At the hybrid DFT (HSE06) level, AgLaO2 (space group R-3m) shows a calculated smallest direct gap of 4.307 eV.

According to optB88-vdW, Pt₅Cu (space group P6̄m2) has a density of states within about 0.2 eV of the Fermi level of 1.311 states/eV per atom.

According to mBEEF, BaZrO3 (space group R-3) has a volume of 16.5 Å³/atom. In the lab, BaZrO3 (Pm-3m) shows a volume of 14.73 Å³/atom (diffraction).

According to DFT-PBEsol, Ta₂Ir₅Fe (space group Amm2) has a formation energy of -0.57 eV/atom.

According to MACE-MPA-0+D3(BJ) (machine-learned potential), IrIn₆O₁₂ (space group R3̄) (+1% uniaxial deformation along [0001]) has a volume of 12.6 Å³/atom.

At the DFT-PBEsol level, In₄SiGeS₁₀ (space group P1) shows a mean electron effective mass of 0.28 m_e.

According to hybrid DFT (HSE06), MgNiSn2O6 (space group R3) (spins ferromagnetic) has a calculated band gap of 3.60 eV.

According to PET-MAD-S 1.6 (machine-learned potential), Cu₂HgGeSe₃Te (space group Aem2) has a bulk modulus of 56 GPa.

At the DFT (r2SCAN) level, YCu2Sn2 (space group P4/nmm) shows a volume of 20.2 Å³/atom.

At the r²SCAN+rVV10 level, Sn₃Si₅C₆Ge₂ (space group P3m1) (+0.8% (0001) biaxial strain) shows a lattice constant a of 3.311 Å, a lattice constant c of 25.51 Å, a density of 4.895 g/cm³, a mean distance to the nearest neighbour of 2.016 Å, a shortest distance from Si to its first shell of neighbours of 1.862 Å and a strain normal to the (0001) plane of -0.222 %.

At the WC level, BiZnSbO (space group P4/nmm) (remark: doubtful: it includes the strain energy of another functional's geometry) shows a formation energy of -0.43 eV/atom.

At the PET-OMat-S (machine-learned potential) level, tetragonal YOF (remark: without LO-TO splitting) shows a highest zone-center phonon frequency of 526 cm-1.

At the r²SCAN+rVV10 level, MoPt2Se6 (space group C2/m) shows a volume of 22.7 Å³/atom.

According to DFT (r2SCAN), Sc₃Zn₂Si₄ (space group C2/m) has a volume of 16.8 Å³/atom.

At the DFT (r2SCAN) level, Ca₆TaSO₇ (space group F4̄3m) shows a density of states within about 0.4 eV of the Fermi level of 0.303 states/eV per atom.

According to DFT-PBEsol, RbZn₄P₃ (space group R3̄m) (remark: doubtful: the gap is so narrow that the bands may be inverted) has a mean electron effective mass of 0.29 m_e.

According to DFT-PBEsol, Ba₅Bi₂O₂ (space group P4/mmm) has an elastic constant C44 of 15.95 GPa and a Poisson's ratio (Hill average) of 0.326.

According to DFT (r2SCAN), ilmenite-type ZnGeO₃ (space group R3̄) has a median energy of the optical transitions of 10.66 eV.

According to hybrid DFT (HSE06), Ba₃Cu₆SiGe₂ (space group C2/m) (+0.75% (001) biaxial strain) has a volume of 22.5 Å³/atom.

According to DFT (r2SCAN), Zr₄Ru₂NiGa (space group R3̄m) (+1.6% axial strain along [0001] at fixed cross-section) has a density of states within about 0.2 eV of the Fermi level of 0.751 states/eV per atom, an energy relative to the unstrained cell of 2.666 meV/atom and a uniaxial stress, positive in tension of 3.079 GPa.

At the DFT (r2SCAN) level, B₅N₄As (space group Imm2) shows a lattice constant a of 2.731 Å, a lattice constant b of 13.83 Å, a lattice constant c of 3.846 Å, a density of 4.231 g/cm³ and a mean distance to the nearest neighbour of 1.620 Å.

According to DFT (r2SCAN), Sn3Ge2Si7 (space group Cm) (+2.4% uniaxial strain along [001]) has a density of states within about 0.4 eV of the Fermi level of 0.099 states/eV per atom, an energy relative to the unstrained cell of 4.052 meV/atom and a uniaxial stress, positive in tension of 2.253 GPa.

According to MS0, Sn2Ta2SSe7 (space group P3m1) (+1.6% biaxial strain in the (0001) plane) has a density of states within about 0.4 eV of the Fermi level of 0.344 states/eV per atom.

According to rSCAN, Ge₄Se₃Te (space group Pm) has a hole mass (harmonic mean over directions) of 0.369 m_e.